A sheet of Zr2V2S3Se5 was studied in DFT-LDA, where its near-Fermi-level density of states (DOS, window half-width ≈ 0.4 eV) equals 0.520 states/eV per atom, its spin polarization around the Fermi energy equals 12.62 % and its maximum spin magnetic moment on a single atom equals 0.460 μB. Within GFN1-xTB (tight binding), GeSiC2 in P-4m2 is found to have a calculated largest Eg near the Fermi energy of 2.216 eV and a calculated energy of the lowest unoccupied state relative to the highest occupied state of 2.216 eV. Within r²SCAN, neutral Sn_Si (next to 2 C) in SnSi₃CGe₃ in No. 25 (32-atom host supercell) is found to have a near-Fermi-level density of states (DOS, window half-width ≈ 0.4 eV) of 0.140 states/eV per atom. Within GGA-PBE, AuPb2Sn2 in Aea2 is found to have a V/N of 28.4 Å³/atom. Neutral Be_Co in CsCl-type BeCo (32-atom host supercell) was studied in GGA-PBE (remark: doubtful), where its total magnetization of the cell equals 4.473 μB. Experiment gives bulk GaAs0.5Sb0.5 (alloy, F-43m) a band gap of 0.81 eV. The (11-20) surface of CuPt-ordered Ga2AsSb in R3m (8.3 Å film) was studied in GGA-PBEsol, where its calculated lowest direct bandgap equals 0.925 eV. Within r²SCAN, the (10-10) surface of AuCuSb2 in P-3m1 (14.9 Å film) is found to have a near-Fermi-level density of states (DOS, window half-width ≈ 0.2 eV) of 0.302 states/eV per atom. Br_S (next to 3 V) in ScVS₂Se₂ in No. 156 (site fraction 1/8) was studied in HSE, where its total magnetization of the cell equals 4.501 μB and its maximum spin magnetic moment on a single atom equals 1.296 μB. C_N (site 2 of 3) in Al₅GaN₆ in No. 157 (x_C = 5.56%) was studied in GGA-PBE, where its total magnetization of the cell equals 0.999 μB and its maximum spin magnetic moment on a single atom equals 0.275 μB. RuIr₂NiAl₄ in No. 47 was studied in PET-OMat-S (machine-learned potential), where its V/N equals 13.2 Å³/atom. Within r²SCAN+D3(BJ)-ATM, a freestanding sheet of Sn₃Se₂S₄ in No. 2 (number of layers: 2) is found to have an IP of 6.72 eV. K₄Sn₅Si₇P₁₂ in No. 6 was studied in GGA-PBEsol (remark: doubtful: it includes the strain energy of another functional's geometry), where its enthalpy of formation equals -0.23 eV atom⁻¹. ordered In₀.₅Al₀.₅N(100) in No. 33 (11.5 Å thin film) was studied in GGA-PBE, where its CBM depth below vacuum equals 4.32 eV. The (001) surface of PbF2 in P41212 (8.0 Å film) was studied in r²SCAN+D3(BJ), where its CBM depth below vacuum equals 1.79 eV. PtNiGeSi(110) in No. 25 (9.5 Å thin film) was studied in WC, where its work function φ equals 4.87 eV. When MgZn2O3 (alloy, P63mc) is measured, the band gap is 3.99 eV (film, optical transmission). MgZn₂O₃ in No. 156 was studied in PBEsol0, where its calculated largest Eg near the Fermi energy equals 3.586 eV and its calculated energy of the lowest unoccupied state relative to the highest occupied state equals 3.586 eV.